DFT results

* manganese monotelluride (MnTe) (I-4m2), under 6 GPa pressure: RPBE largest spin moment on one atom 3.795 μB [experiment: MnTe (P63/mmc) at ambient pressure: ordered moment = 4.35 μB (single crystal, for Mn, single-crystal neutron diffraction at 90 K)]
* nickelous oxide (NiO) (R-3m): AM05+U largest spin moment on one atom 1.669 μB [experiment: ordered moment = 2 μB (rhombohedral, for Ni, neutron diffraction)]
* Bi2RuFeO6 (R3), (0001)-plane biaxial strain: +2.4%: HSE06 (remark: not the ground state; doubtful: the run may have ended in a false, metastable or unconverged electronic or spin state) largest spin moment on one atom 1.292 μB
* Cs2MoLiF6 (Fm-3m): HSE06 largest spin moment on one atom 1.780 μB
* manganese(IV) oxide (MnO2) (P42nm), +0.5% uniaxial deformation along [110]: mBJ largest spin moment on one atom 2.519 μB [experiment: unstrained MnO2 (P42/mnm): ordered moment = 2.34 μB (for Mn)]
* Eu6Zn23Sb (Fm-3m): PBE+U largest spin moment on one atom 6.720 μB
* MnZnS2 (P-3m1), on the lattice of MnZnSe2: optB88-vdW largest spin moment on one atom 4.565 μB
* MoVN2 (P4/mmm): LDA (remark: doubtful) largest spin moment on one atom 0.000 μB